With DFT-LDA, we obtain for Ta2O3Se [P3m1] a formation energy per atom of -2.08 eV atom⁻¹.
With SevenNet-0 (machine-learned potential), we obtain for AlZr2Ti [R-3m] (-0.8% uniaxial strain along [11-20]) an atomic volume of 20.1 A^3/atom.
With DFT (PBEsol), we obtain for SnHf2Ba3O9 [P4/mmm] an average electron effective mass of 0.44 m0.
Calculations on TiHfSr2O6 [Pmm2] with SevenNet-l3i5+D3(BJ) (machine-learned potential) yield a wavenumber of the lowest-lying optical phonon at the Brillouin zone centre (negative if imaginary) of -132.7 cm-1.
With PBEsol+D3(BJ), we obtain for GaS [F-43m] a density of states at the Fermi energy of 0.810 states/eV per atom and a ⟨vF⟩ of 3.679 10⁵ m/s.
Calculations on CoTi3Si8 [Pm-3m] (on the lattice of CoNi3Si8) with DFT (PBEsol) yield a density of states within about 0.4 eV of the Fermi energy of 0.568 states/eV per atom.
Calculations on AlCuRbN2 [P-4m2] with MACE-MPA-0 (machine-learned potential) yield an atomic volume of 16.9 A^3/atom.
With DFT (PBE), we obtain for KLiTa2O6 [R3m] (remark: without LO-TO splitting) a maximum zone-center phonon frequency (no LO-TO splitting) of 903 cm-1.
With DFT (PBEsol), we obtain for FeTaGe [P-62m] (on the lattice of CrFeGe) a calculated VBM–CBM gap of 0.00 eV.
With DFT (PBEsol), we obtain for GaCo4Ge3 [R3] (-2% biaxial strain in the (11-20) plane) (remark: doubtful) an E(ε) − E(0) of 10.03 meV/atom.
Calculations on TiHfY2O7 [Cm] with rSCAN (remark: doubtful: it includes the strain energy of another functional's geometry) yield a formation energy per atom of -3.69 eV atom⁻¹.
Calculations on moissanite-6H (SiC) (-2% biaxial strain in the (0001) plane) with DFT (PBEsol) yield an atomic volume of 10.0 A^3/atom. Experimentally, unstrained SiC (6-layer polytype, P63mc) has a volume of 10.36 Å³/atom (diffraction).
With DFT (PBEsol), we obtain for beta-MgCl2 [P-3m1] (+1% biaxial strain in the (0001) plane) an average electron effective mass of 0.37 m0.
Calculations on FeCoPtNi [Pmmm] (+0.75% uniaxial strain along [010]) with EAM (force field) yield an atomic volume of 11.7 A^3/atom.
Calculations on Cr3SbO7 [R3m] with PBE+U yield an atomic volume of 13.4 A^3/atom.
With DFT (PBEsol), we obtain for Ni3PtGe2Si2 [Pm] (+1% uniaxial strain along [001]) a distance from Ni to its farthest first-shell neighbor of 2.817 Å and a strain averaged over the two transverse directions of -0.332 %.
Calculations on TiSnS4 [P-3m1] with PBE+D3(BJ) (remark: doubtful: the gap is so narrow that the bands may be inverted) yield a directionally averaged hole effective mass (harmonic mean) of 0.642 m0.
With DFT (PBEsol), we obtain for Si5C4Ge [R3m] (remark: doubtful: the cell's symmetry or starting geometry may have kept it from a lower structure) an a of 3.053 Å, a lattice parameter c of 44.49 Å, a density of 3.622 g/cm^3, an average distance from each atom to its closest neighbor of 1.939 Å, a shortest Si–neighbor distance in the first coordination shell of 1.869 Å and a distance from Si to its farthest first-shell neighbor of 1.913 Å.
Calculations on Mg3PbS4 [R3m] (at 4 GPa) with BLYP yield an average electron effective mass of 0.79 m0.
With DFT-LDA, we obtain for CdPb3S4 [R-3m] a formation energy per atom of -0.69 eV atom⁻¹.
Calculations on In8As5Sb3 [Pm] with PW91 (remark: doubtful: it includes the strain energy of another functional's geometry) yield a formation energy per atom of -0.19 eV atom⁻¹.
With optB86b-vdW, we obtain for epsilon-W2C (-1.5% biaxial strain in the (0001) plane) an atomic volume of 12.4 A^3/atom.
With PET-OMAD-S+D3(BJ) (machine-learned potential), we obtain for MoWS4 [P-6m2] (+1% uniaxial strain along [11-20]) (remark: without LO-TO splitting) a maximum zone-center phonon frequency (no LO-TO splitting) of 465 cm-1.
With MACE-MPA-0 (machine-learned potential), we obtain for B6P [R-3m] (at 3 GPa) an atomic volume of 8.8 A^3/atom.
With rigid-ion Morse (force field), we obtain for rhombohedral TiBaO3 [R3m] (+2.4% biaxial strain in the (0001) plane) (remark: doubtful; without LO-TO splitting) a maximum zone-center phonon frequency (no LO-TO splitting) of 626 cm-1. When unstrained TiBaO3 (R3m) is measured, the highest zone-centre phonon is 522 cm⁻¹ (single crystal, Raman scattering).
Calculations on Mo7WN8 [Cm] (+3% biaxial strain in the (010) plane) with r2SCAN meta-GGA yield a density of states within about 0.4 eV of the Fermi energy of 0.396 states/eV per atom and a mean in-plane stress σ∥ (positive = tensile) of 20.71 GPa.
Calculations on CrTiO2Cl2 [Pmm2] with vdW-DF-cx+U yield a total magnetic moment per atom of 0.67 μ_B/atom.
Calculations on MgSr3HF7 [Amm2] with DFT (PBEsol) yield a formation energy per atom of -3.33 eV atom⁻¹.
With SCAN, we obtain for W2S3Se [Cm] (remark: doubtful: it includes the strain energy of another functional's geometry) an E − E(Pmn21 ordering) of 4.942 meV/atom.
With DFT (PBE), we obtain for Ga3PAs2 [P3m1] an atomic volume of 23.2 A^3/atom.
With PET-OMat-S+D3(BJ) (machine-learned potential), we obtain for Hg3Mg2Te5 [Imm2] (+1.5% shear strain between [100] and [010]) an E(ε) − E(0) of 0.170 meV/atom and a shear stress component of 0.102 GPa.
Calculations on In2CuGeO6 [P-6m2] (+1.2% biaxial strain in the (0001) plane) with DFT (PBEsol) yield a calculated VBM–CBM gap of 0.00 eV.